DFT results

r2SCAN gives CuPd₃La₂ (Pmm2) an average volume per atom of 22.1 A^3/atom.
r2SCAN gives SnPt₂Mg₃Ca₂ (Cm) an average volume per atom of 22.5 A^3/atom.
r2SCAN gives Pm5SmN6 (C2/m) an average volume per atom of 16.5 A^3/atom.
r2SCAN gives Ta₇Ba₈O₂₄ (P3m1) an average volume per atom of 14.4 A^3/atom.
r2SCAN gives NbVCo3 (P-1) an average volume per atom of 12.6 A^3/atom.
r2SCAN predicts that RuFe₂MgC (P4/mmm) has an average volume per atom of 12.2 A^3/atom.
r2SCAN+rVV10 predicts that LaGaTe2 (R-3m) has an average volume per atom of 33.9 A^3/atom.
r2SCAN predicts that Ni2PdZn8 (C2/m) has an average volume per atom of 13.0 A^3/atom.
r2SCAN+rVV10 gives MnMg₂BaTe₄ (Cmcm) an average volume per atom of 30.3 A^3/atom.
r2SCAN predicts that Ni₃Sb₂Se₂ (C2/m) has an average volume per atom of 18.3 A^3/atom.
r2SCAN gives RuAg₂F₆ (P4₂/mnm) an average volume per atom of 15.6 A^3/atom.
r2SCAN+rVV10 gives RbTlSe₂H₂ (I4/m) an average volume per atom of 23.2 A^3/atom.
Measurements on HgNi (P4/mmm) find a volume of 13.98 Å³/atom (diffraction). r2SCAN predicts that HgNi (Pm3̄m) has an average volume per atom of 15.1 A^3/atom.
r2SCAN predicts that InPt₂Sr (Pmma) has an average volume per atom of 22.7 A^3/atom.
r2SCAN+U gives Ni3Fe2Sb(PO4)6 (R3) an average volume per atom of 11.9 A^3/atom.
r2SCAN+rVV10 gives TiTlLi₃Se₄ (P4̄3m) an average volume per atom of 28.0 A^3/atom.